Calculated properties

AlPN2 (Amm2) was studied in PBE+D3(BJ), where its atomic volume equals 11.8 Å^3/atom.
Ge3C (P3m1) (-1.6% biaxial strain in the (0001) plane) was studied in DFT-PBE, where its atomic volume equals 17.3 Å^3/atom.
Within DFT-PBE, TiBiSc2O6 (R32) is found to have an atomic volume of 12.9 Å^3/atom.
TiWO5 (Amm2) (under biaxial strain of -2.4% in the (001) plane) was studied in DFT-r2SCAN, where its atomic volume equals 12.6 Å^3/atom.
TaV3O8 (Amm2) (+1% [010] uniaxial strain) was studied in MACE-MPA-0 (machine-learned potential), where its atomic volume equals 13.2 Å^3/atom.
Ba2NbSnO6 (P4/mmm) (P = 15 GPa) was studied in DFT-PBE, where its atomic volume equals 13.3 Å^3/atom.
Within MACE-MPA-0 (machine-learned potential), Rb3Sr (Pm-3m) is found to have an atomic volume of 81.3 Å^3/atom.
Within SCAN, Au3Pd4Sn2 (P-3m1) is found to have an atomic volume of 19.8 Å^3/atom.
body-centered cubic Ru was studied in DFT-r2SCAN, where its atomic volume equals 14.0 Å^3/atom. When Ru (P63/mmc) is measured, the volume is 13.55 Å³/atom (diffraction).
Ni6MoSi6 (P6/mmm) was studied in MACE-MPA-0 (machine-learned potential), where its atomic volume equals 11.7 Å^3/atom.
ScRuP (P-62m) was studied in DFT-PBE, where its atomic volume equals 15.0 Å^3/atom.
Pb2ZrNbO6 (P4mm) was studied in rVV10, where its atomic volume equals 14.6 Å^3/atom.